| crystal | symmetry | case | method | remark | result | measured |
|---|---|---|---|---|---|---|
| UBi2O6 | P-3m1 | +3% biaxial strain in the (0001) plane, other dimensions held | mTASK | - | directionally averaged hole effective mass (harmonic mean) 2.514 m0 | - |
| Li4UO5 | I4/m | - | HSE06 | doubtful | directionally averaged hole effective mass (harmonic mean) 4.114 m0 | - |
| bcc Ar | - | - | HSE06+D3 | doubtful | directionally averaged hole effective mass (harmonic mean) 3.680 m0 | - |
| AuScO2 | R-3m | on the lattice of AgScO2 | r2SCAN+D3(BJ) | - | directionally averaged hole effective mass (harmonic mean) 0.398 m0 | - |
| CdHgZn3Se5 | Imm2 | +1% biaxial strain in the (001) plane | r2SCAN | - | directionally averaged hole effective mass (harmonic mean) 0.218 m0; strain energy 0.701 meV per atom; average in-plane stress (tensile positive) 0.582 GPa | - |
| MgHg2Be2Te5 | I-4m2 | - | PBEsol | - | directionally averaged hole effective mass (harmonic mean) 0.196 m0; polycrystalline shear modulus in the Voigt-Reuss-Hill approximation 18.19 GPa; modulus of elasticity (Hill average) 48.35 GPa; elastic constant C11 75.34 GPa; elastic constant C12 24.52 GPa | - |
| SnSe | I4/m | -1.6% biaxial strain in the (001) plane | r2SCAN | - | directionally averaged hole effective mass (harmonic mean) 0.541 m0 | unstrained SnSe (orthorhombic, distorted NaCl, Pnma): hole mass = 0.15 m_e |
| La3Cu3Bi4 | I-43d | - | EV93 | doubtful: the gap is so narrow that the bands may be inverted | directionally averaged hole effective mass (harmonic mean) 0.446 m0 | - |
| CO2 | Pbcn | - | LDA | - | directionally averaged hole effective mass (harmonic mean) 2.508 m0 | - |
| ScOI | C2/m | -3% biaxial strain in the (100) plane, other dimensions held | LDA | - | directionally averaged hole effective mass (harmonic mean) 0.656 m0 | - |
| KRhSe2 | R-3m | +1% uniaxial strain along [0001] | MVS | - | directionally averaged hole effective mass (harmonic mean) 1.308 m0 | - |
| CHN5O3 | Cc | -2.4% uniaxial strain along [001] | LDA | - | directionally averaged hole effective mass (harmonic mean) 4.020 m0 | - |
| C6H2B2Cl2Se4 | P-1 | -3% biaxial strain in the (001) plane, other dimensions held | r2SCAN+D3(BJ) | doubtful | directionally averaged hole effective mass (harmonic mean) 2.241 m0 | - |
| Mn2V2O7 | C2/c | - | HSE12s | - | directionally averaged hole effective mass (harmonic mean) 1.753 m0; max. atomic spin moment ms 4.279 μB | Mn2V2O7 (alpha, triclinic, P-1): ordered moment = 5.19 μB (single crystal, for Mn, 4 K, single-crystal neutron diffraction refinement) |
| C24H16S2 | P21/c | at 2 GPa | SCC-DFTB+LJ (tight binding) | doubtful | directionally averaged hole effective mass (harmonic mean) 5.595 m0 | - |
| C10H8N2S2 | P2_1/c | - | r2SCAN+D3(BJ)-ATM | - | directionally averaged hole effective mass (harmonic mean) 1.275 m0 | - |
| Al5InP2As4 | P3m1 | +2% uniaxial strain along [1-100], other dimensions held | TM | - | directionally averaged hole effective mass (harmonic mean) 0.307 m0; uniaxial stress σ (positive in tension) 2.636 GPa | - |
| Ac2SiI2 | P-3m1 | +2% biaxial strain in the (0001) plane, other dimensions held | rMS-RPBEl | - | directionally averaged hole effective mass (harmonic mean) 0.610 m0 | - |
| CrO | P4_2/mmc | -1.6% biaxial strain in the (001) plane | PBEsol | doubtful | directionally averaged hole effective mass (harmonic mean) 6.409 m0 | - |
| C8H20Cl4Se2Sn | P2_1/c | at 1 GPa | HSE06+D3(BJ) | doubtful | directionally averaged hole effective mass (harmonic mean) 3.347 m0 | - |
| K2TeBr4I2 | C2/m | - | r2SCAN | - | directionally averaged hole effective mass (harmonic mean) 1.240 m0 | - |
| Bi2Sb2STe5 | R3m | +2% uniaxial strain along [11-20], other dimensions held | LDA | - | directionally averaged hole effective mass (harmonic mean) 0.229 m0 | - |
| Sr2PdH4 | I4/mmm | - | SOGGA11 | - | directionally averaged hole effective mass (harmonic mean) 0.981 m0; polycrystalline shear modulus in the Voigt-Reuss-Hill approximation 21.12 GPa; modulus of elasticity (Hill average) 51.50 GPa; elastic constant C11 67.41 GPa; elastic constant C12 7.60 GPa | - |
| KCN | R3m | at 10 GPa | BLYP | - | directionally averaged hole effective mass (harmonic mean) 3.247 m0 | - |